Simulation summary

| Formula | Space group | System | experiment | Functional | Remark | Result |
|---|---|---|---|---|---|---|
| InF<sub>3</sub>(11-20) | R-3c | t<sub>film</sub> = 10.8 Å | - | MACE-MPA-0 (machine-learned potential) | - | surface energy σ 0.7 J/m^2 |
| NbP(110) | I4<sub>1</sub>md | t<sub>film</sub> = 7.1 Å | - | PBEsol | - | WF 4.1 eV |
| LiC | Immm | neutral Li<sub>i</sub> defect, supercell of 32 atoms | - | r2SCAN | - | largest atomic shift in the host crystal 0.183 Å |
| rhombohedral Bi | R-3m | (0001) surface, 15.5 Å film | Bi (phase not stated): mean surface energy 0.55 J/m² (523 K) | PBEsol+D3(BJ) | doubtful: it includes the strain energy of another functional's geometry | surface energy σ 0.6 J/m^2 |
| Ge | Ia-3 | neutral V<sub>Ge</sub> defect, 32-atom simulation cell, with respect to the elemental phases | Ge (Fd-3m): vacancy formation energy 192.9 kJ/mol | PBE | doubtful: it includes the strain energy of another functional's geometry | formation energy 0.5 eV |
| MgCdZn3O5 | Cm | - | - | PBE+D3(BJ) | - | average volume per atom 13 Å^3/atom |
| 2H-TaS<sub>2</sub> | P6<sub>3</sub>/mmc | neutral V<sub>S</sub> defect, supercell of 24 atoms | - | rev-vdW-DF2 | doubtful | DOS near E<sub>F</sub> (about ±0.4 eV) 0.499 states/eV per atom |
| AuIn<sub>2</sub>Sn<sub>2</sub> | C2/m | - | - | PBE | - | heat of formation 0.0 eV/atom |
| Au3Bi | Pmmn | (100) surface, 7.0 Å film | - | MS2 | - | WF 4.6 eV |
| Ti7PtSi8 | Pm | Al substituting for Si (site 1 of 8), 1 in 16 | - | PBE | - | substitutional energy 0.3 eV |
| gamma-ZrH(101) | - | t<sub>film</sub> = 10.9 Å | - | PBE | - | surface energy σ 1.5 J/m^2 |
| Pd<sub>5</sub>InP | P4/mmm | Se<sub>P</sub> defect, sublattice concentration 1/4 | - | PBEsol | - | substitutional energy 1.6 eV |
| NiClI | R3m | sheet, 3 layers | - | optB88-vdW | - | largest atomic spin magnetic moment 1.340 Bohr magnetons |
| ordered Mg<sub>0.5</sub>Cd<sub>0.5</sub>Se(010) | Pmn2<sub>1</sub> | t<sub>film</sub> = 8.5 Å | - | PBEsol | - | ionization energy 6.2 eV |
| La3LuO6 | Cm | - | - | PBE | - | unit-cell edge length a 13.68 Å; b-axis lattice constant 3.938 Å; lattice parameter c 6.552 Å; ρ 7.225 g/cm^3; average nearest-neighbor distance ⟨d<sub>NN</sub>⟩ 2.301 Å; angle between the a and c axes of the conventional cell 116.4 ° |
| ordered WS<sub>1.75</sub>Se<sub>0.25</sub> | Pm | P<sub>S</sub> defect (site 2 of 7), x_P = 7.14% | - | LDA | - | computed widest gap in the density of states around E<sub>F</sub> 0.537 eV; computed occupied-unoccupied gap 0.000 eV |
| Si-XII | - | with -1% equibiaxial strain applied parallel to (0001) | unstrained Si (diamond cubic, Fd-3m): band gap 1.1 eV | SCC-DFTB (tight binding) | - | computed widest gap in the density of states around E<sub>F</sub> 0.447 eV; computed occupied-unoccupied gap 0.447 eV |
| HfS<sub>2</sub> | - | neutral V<sub>S</sub> defect in a sheet, supercell of 36 atoms | - | PBEsol | - | vertical distance between the top and bottom atoms 3.477 Å; avg. 1NN radial relaxation around the defect (+ outward, − inward) 0.559 Å; largest atomic shift in the host crystal 0.640 Å |
| TiOBr | Pmmn | 2D slab, 1-layer | - | rev-vdW-DF2 | - | heat of formation -2.4 eV/atom |
| ordered AlAs<sub>0.875</sub>Sb<sub>0.125</sub> | C2 | Sn<sub>As</sub> defect (site 1 of 4), x_Sn = 3.57% | - | r2SCAN | - | M<sub>tot</sub> per cell 1 Bohr magnetons; largest atomic spin magnetic moment 0.109 Bohr magnetons |
| Ge2SbGaTe4Se | P3m1 | Sn substituting for Sb, 1 in 4 | - | rVV10 | - | unit-cell edge length a 4.219 Å; lattice parameter c 16.82 Å; mean dopant–neighbour distance over the 6 closest atoms 3.146 Å; volumetric strain based on volume per atom -0.214 % |
| CaWO4 | I41/a | (001) surface, 5.8 Å film | - | PBE | - | electron affinity 3.3 eV |
| SnSi3 | Fmm2 | (010) surface, 19.2 Å film, hydrogen-capped | - | PBE | - | electron affinity 3.9 eV |
| MoPt2-type VNi<sub>2</sub>(100) | - | t<sub>film</sub> = 5.0 Å | - | PET-OMat-S (machine-learned potential) | - | surface energy σ 2.7 J/m^2 |